We ran HISS+SOC on the barium calcium bismuth oxide BaCa₄Bi₂O₂ [No. 25] and found that its harmonic mean of the directional hole effective masses is 0.147 m0, its shear modulus (VRH average) is 26.00 GPa, its Young's modulus (Voigt–Reuss–Hill average) is 66.51 GPa, its highest zone-center phonon frequency of the computed cell is 445.6 cm⁻¹, its Voigt-Reuss-Hill Poisson ratio ν_VRH is 0.279 and its aggregate compressional wave velocity VP is 4.023 km s⁻¹. When V₂Pt₃ intermetallic [No. 139] is calculated with r²SCAN, the min. optical phonon freq. at Γ (imag. as negative) is 67.65 cm⁻¹. We ran r2SCAN+D3(BJ) on LiZrNO [No. 59] and found that its electron band mass is 0.71 m0. We ran GGA-PBEsol on the yttrium tantalum oxide YTaO₄ [No. 36] and found that its harmonic mean of the directional hole effective masses is 2.095 m0, its shear modulus (VRH average) is 71.54 GPa, its Young's modulus (Voigt–Reuss–Hill average) is 175.8 GPa, its Voigt-Reuss-Hill Poisson ratio ν_VRH is 0.229 and its aggregate compressional wave velocity VP is 5.362 km s⁻¹. Experiment gives YTaO4 (P2/c) a Young's modulus of 182 GPa (film, nanoindentation).